CsPb2Cl5 (I4/mcm): theory against experiment

Band gap
- calculated, PBEsol+D3: 3.66 eV
- calculated, LDA: 3.60 eV
- calculated, HSE06@PBE: 4.74 eV
- calculated, SCAN: 4.08 eV
- measured: 4.46 eV (optical gap, powder, diffuse reflectance onset)